Calculated properties

Mg3ZnSe4 (Pm-3m)
functional: DFT-PBEsol
remark: doubtful
N(E) within ~0.2 eV of EF: 0.036 states/eV per atom

TlCl (F-43m)
functional: DFT-PBE
speed of sound (shear waves, polycrystal): 0.356 km/s
θD^el: 33.66 K
observed: TlCl (CsCl type, Pm-3m): transverse speed of sound = 1.159 km/s (298 K, Hill average from single-crystal constants, ultrasonic pulse); TlCl (Pm-3m): Debye temperature = 125 K

Li2NiZrO4 (C2/m), uniaxial [010] strain of -1.6%
functional: DFT-PBE
unit cell dimension a: 10.07 Å
b: 3.089 Å
c: 5.200 Å
ρ_calc: 4.739 g/cm³
average distance from each atom to its closest neighbor: 2.063 Å
shortest Ni–neighbor distance in the first coordination shell: 2.120 Å

NbW2Mo (P2/m), +2% biaxial strain in the (001) plane
functional: DFT-PBE
N(E) within ~0.2 eV of EF: 0.434 states/eV per atom
mean Fermi speed: 7.451 10⁵ m/s
E(ε) − E(0): 16.61 meV per atom
half-trace of the in-plane stress tensor (compression negative): 7.972 GPa

cubic ScN
functional: DFT-PBEsol
unit cell dimension a: 4.466 Å
ρ_calc: 4.398 g/cm³
average distance from each atom to its closest neighbor: 2.233 Å
shortest Sc–neighbor distance in the first coordination shell: 2.233 Å
longest Sc–neighbour distance in the first coordination sphere: 2.233 Å
observed: a = 4.44 Å (diffraction), density = 4.21 g/cm³ (B1)

ferroelectric orthorhombic HfO2, pressurized to 8 GPa
functional: hybrid DFT (HSE06)
calculated direct gap Eg,dir: 6.259 eV
observed: HfO2 (phase not stated) at ambient pressure: smallest direct gap = 5.9 eV

olivine LiCoPO4, uniaxial [010] strain of +3%
functional: DFT (LDA)
highest spin magnetic moment among all atomic sites: 2.562 Bohr magnetons
observed: unstrained LiCoPO4 (olivine, Pnma): ordered moment = 3.35 μB (for Co)

Ge5STe4 (Cm), +2.4% (001) biaxial strain, out-of-plane dimension fixed
functional: HSE06@PBE
calculated bandgap: 0.7 eV

HfSiO4 (F-43m)
functional: DFT-PBEsol
remark: doubtful
minimum optical phonon frequency ω_min at the Γ point (imaginary modes negative): 54.31 cm^-1

L11 CoPt (R-3m), FM ordering
functional: DFT-PBE
net magnetization: 1.1 Bohr magnetons per atom
observed: CoPt (tetragonal, P4/mmm): saturation moment per atom = 1.18 μB

alpha-Ti (P63/mmc), +0.8% biaxial strain in the (0001) plane
functional: DFT-PBE
minimum optical phonon frequency ω_min at the Γ point (imaginary modes negative): 128.0 cm^-1

TiAsCl (P3m1), (0001) in-plane biaxial strain of +3%
functional: DFT (LDA)
volume per atom: 20 A^3/atom